At the r2SCAN+rVV10 level, GdScS₃ in #62 shows a spin magnetic moment of Gd of 6.97 Bohr magnetons.
At the revPBE level, hexagonal Laves phase GdRu₂ shows a net spin moment of 2.26 μ_B/atom. In experiments on it, the saturation moment per atom is 2.12 μB (C14).
At the LAK level, permingeatite (Cu₃SbSe₄) shows an isotropic modulus of rigidity of 24.4 GPa, a Young's modulus (isotropic average) of 63.9 GPa, an orientation-averaged Poisson's ratio of 0.311, an elastic stiffness constant C11 of 78.7 GPa, an elastic stiffness constant C12 of 45.9 GPa and an elastic stiffness constant C13 of 45.6 GPa. In experiments on it, the shear modulus is 19 GPa (298 K), the Young's modulus is 53 GPa (298 K) and the Poisson's ratio is 0.3 (polycrystal, 96.6% dense, 295 K, from measured sound velocities).
According to HSE06, rhombohedral NdAlO₃ has a volume per atom of 10.6 Å³ per atom. As measured, NdAlO3 (R-3c) has a volume of 10.69 Å³/atom (diffraction).
According to vdW-DF3-opt2, tetragonal AgGaS₂ has an isotropic modulus of rigidity of 18.4 GPa, a Young's modulus (isotropic average) of 50.4 GPa, an orientation-averaged Poisson's ratio of 0.373, an elastic stiffness constant C11 of 86.4 GPa, an elastic stiffness constant C12 of 59.2 GPa and an elastic stiffness constant C13 of 57.4 GPa. In experiments on AgGaS2 (I-42d), the shear modulus is 19 GPa, the Young's modulus is 52 GPa, the Poisson's ratio is 0.37, the C11 is 87.9 GPa (chalcopyrite, Brillouin scattering), the C12 is 58.4 GPa (chalcopyrite, Brillouin scattering) and the C13 is 59.6 GPa (average of published measurements).
At the an optimally tuned hybrid with spin-orbit coupling level, TlInP₂Se₆ in #2 (at the r2SCAN+rVV10 geometry) shows a computed smallest valence-to-conduction band separation at the same k-point of 2.57 eV.
According to LAK, Pb₂NbO₂(SeO₃)₂Cl in #4 has an E_form of -1.67 eV/atom.
According to r2SCAN+D4, zircon-type ZrSiO₄ has a static dielectric constant κ of 12.2. As measured, it has a static permittivity of 12 (zircon, ceramic, approximate value).
At the r²SCAN level, post-perovskite CaIrO₃ shows a b lattice parameter of 9.776 Å and a c of 7.294 Å. As measured, it has a = 3.147, b = 9.866, c = 7.302 Å (diffraction, on the paper's own axes).
According to r2SCAN+rVV10, IrGe in #62 has a volume per atom of 15.4 Å³ per atom. In the lab, IrGe (Pnma) shows a volume of 15.37 Å³/atom (diffraction).
At the r²SCAN level, C15 YFe₂ shows an E_form of 0.05 eV/atom.
At the GGA-PBE level, frankdicksonite (BaF₂) shows an isotropic modulus of rigidity of 24.0 GPa, a Young's modulus (isotropic average) of 62.6 GPa, an orientation-averaged Poisson's ratio of 0.307, an elastic stiffness constant C11 of 87.5 GPa, an elastic stiffness constant C12 of 37.2 GPa and an elastic stiffness constant C13 of 37.2 GPa. Measurements on it find a shear modulus of 25.5 GPa (298 K, ultrasonic pulse superposition), a Young's modulus of 65.6 GPa (295 K, Hill average of single-crystal elastic constants), a Poisson's ratio of 0.31 (fluorite), a C11 of 91.99 GPa (single crystal, 298 K) and a C12 of 40.3 GPa (fluorite, single crystal).